First-principles data

* trigonal Cs2MoF6 in P-3m1, #164: TPSS mean atomic volume 20.6 Å³/atom
* hexagonal TiPt2CoGe2 in P-6m2, #187, under 3 GPa: hybrid DFT (HSE06) (remark: doubtful) mean atomic volume 14.6 Å³/atom
* cubic Na3P (trisodium phosphide) in Pm-3m, #221: DFT (PBEsol) mean atomic volume 40.7 Å³/atom [measured: Na3P (P63/mmc): volume = 23.32 Å³/atom (165 K, diffraction)]
* trigonal BaTaSbO6 in P312, #149: DFT (r2SCAN) mean atomic volume 15.8 Å³/atom
* Zr2Ru3IrSi2Ge in Amm2: hybrid DFT (HSE06) mean atomic volume 15.0 Å³/atom
* tetragonal MgTaNi2 in P4/mmm, #123: mBEEF mean atomic volume 14.5 Å³/atom
* Ta6FeBi2 in P-62m: MACE-MPA-0 (machine-learned potential) mean atomic volume 18.6 Å³/atom
* monoclinic ordered MnSi0.5Ge0.5 in P2_1, #4, (001) biaxial strain, ε = -0.8%: DFT (PBEsol) mean atomic volume 11.7 Å³/atom